Calculated properties

r2SCAN predicts that PrCo9Si2 in I41/amd (remark: 4f moments left out) has a net spin moment of 1.07 Bohr magnetons per atom. r2SCAN+rVV10 predicts that Cs2FeBr6 in Fm-3m has a formation energy from the elements of -1.26 eV/atom. Experiment gives AgCd (Pm-3m) a volume of 18.46 Å³/atom (diffraction). r2SCAN predicts that AgCd in R3 has an atomic volume of 19.1 A^3/atom. r2SCAN gives CdMnO3 in Pnma a formation energy from the elements of -1.69 eV/atom. r2SCAN predicts that KNiAs in Pnma has an atomic volume of 25.3 A^3/atom. Experiment gives Cu2S (phase not stated) a band gap of 1.2 eV (0 K). r2SCAN predicts that Cu2S in Pn-3m has a calculated electronic band gap of 1.66 eV. HSE06 predicts that KTaB2O6 in Pmn21 has a calculated min. direct gap of 5.58 eV. HSEsol gives Tl3TaSe4 in I-43m a net spin moment of 0.00 Bohr magnetons per atom. r2SCAN predicts that Hg9Cd in R32 has a crystallographic density D_x of 11.72 g/cm3, a cohesive energy E_c of 0.51 eV/atom and a density of states at the Fermi energy of 0.081 per eV per atom. r2SCAN predicts that YScPt2 in P4/mmm has a crystallographic density D_x of 11.23 g/cm3, a decomposition energy ΔE_d (compound minus competing phases) of 57 meV/atom, a cohesive energy E_c of 6.15 eV/atom and a density of states at the Fermi energy of 0.52 per eV per atom. PBE predicts that Na3POS3 in Cmc21 has a crystallographic density D_x of 2.09 g/cm3, a decomposition energy ΔE_d (compound minus competing phases) of -11 meV/atom and a cohesive energy E_c of 3.61 eV/atom. HSE06 gives CaGe2Cl4 in P-3m1 a calculated electronic band gap of 1.19 eV. r2SCAN gives YbMgIn in P-62m a net spin moment of 0.00 Bohr magnetons per atom. r2SCAN predicts that MgSn2F6 in Pmn21 has a formation energy from the elements of -2.86 eV/atom. r2SCAN+U gives Mg3V2O5 in P2 a calculated min. direct gap of 2.33 eV. r2SCAN+U gives LiCoAsO4 in I-42d a net spin moment of 0.00 Bohr magnetons per atom. r2SCAN+D4 gives Ti2RhIrBi2 in I-42d a net spin moment of 0.00 Bohr magnetons per atom. r2SCAN gives SrLu2BeO5 in I4/mcm (nonmagnetic calculation) an atomic volume of 11.2 A^3/atom. Experimentally, Cu2WS4 (I-42m) has a band gap of 2.1 eV (powder, diffuse reflectance). HSEsol gives I-Cu2WS4 a calculated min. direct gap of 0.72 eV, a bandgap calculated with spin–orbit coupling (SOC) of 0.56 eV, a crystallographic density D_x of 5.08 g/cm3 and a decomposition energy ΔE_d (compound minus competing phases) of 169 meV/atom. r2SCAN+rVV10 gives Tl3LuV2O8 in P-3m1 a crystallographic density D_x of 7.40 g/cm3, a decomposition energy ΔE_d (compound minus competing phases) of 14 meV/atom and a cohesive energy E_c of 5.53 eV/atom. r2SCAN+rVV10 gives Ca2C6P in R-3m a formation energy from the elements of -0.35 eV/atom. r2SCAN predicts that CsAg2F7 in C2/c has a formation energy from the elements of -1.61 eV/atom. r2SCAN+rVV10 gives Ra4Ba2Au3As3 in P-3m1 an atomic volume of 32.7 A^3/atom. As measured, GeO2 (rutile, P42/mnm) has a band gap of 4.68 eV. As measured, GeO2 (tetragonal, P42/mnm) has a density of 6.24 g/cm³. HSE06 gives alpha-PbO2-type GeO2 in Pbcn a calculated min. direct gap of 4.07 eV, a crystallographic density D_x of 6.38 g/cm3 and a decomposition energy ΔE_d (compound minus competing phases) of 38 meV/atom.